| crystal | symmetry | measured | theory | cell volume per atom [Å^3/atom] |
|---|---|---|---|---|
| monoclinic RhSi | P2₁/c | volume = 13.04 Å³/atom (diffraction) | OFR2 | 13 |